First-principles data

formula  symmetry  case  method  remark  result  measured
monoclinic NiC4N2H8O4  C2/m  sheet, 1-layer slab  optPBE-vdW  -  ionization potential 5.0 eV  -
Ta2WMo3N4  P4mm  -  r2SCAN meta-GGA  -  lattice constant a 3.015 Å; lattice constant c 12.57 Å  -
orthorhombic VCu3O6(100)  Cmc2_1  film thickness 7.9 Å  DFT-LDA  doubtful  work function 7.2 eV  -
hexagonal Zr3Mn3Ge2Si(10-10)  P-62m  film thickness 11.3 Å  DFT (PBEsol)  -  net moment 0.7 μB per atom  -
monoclinic Pb3Se2Te(110)  P2/m  film thickness 7.6 Å  HSE06 hybrid DFT  -  electron affinity 4.0 eV  -
sillimanite (Al2SiO5)  Pnma  As replacing Si, 1 in every 4 substituted  MS0  -  calculated widest gap near the Fermi level 2.204 eV; calculated gap between filled and empty levels 0.830 eV  undoped Al2SiO5 (Pnma): band gap = 9.1 eV (single crystal, XPS valence edge plus core-level electron energy loss onset)
hexagonal Zr3SnTe8  P6_3mc  neutral Zr self-interstitial, pure-element reservoirs, 24-atom supercell  HSE06 hybrid DFT  doubtful: it includes the strain energy of another functional's geometry  defect formation energy -3.1 eV  -
orthorhombic Cd3HgSeS3  Amm2  -  vdW-DF3-opt1  doubtful: it includes the strain energy of another functional's geometry  energy of formation -0.6 eV per atom  -